r²SCAN+D3(BJ)-ATM predicts that zincblende aluminum phosphide (+3.6% uniaxial strain along [111]) has a static dielectric constant of 9.6. Measurements on unstrained AlP (F-43m) find a static permittivity of 9.8 (compilation).

DFT (r2SCAN) gives Ga2 S3 Se1 Zn1 (#8) a mean electron effective mass of 0.21 m_e.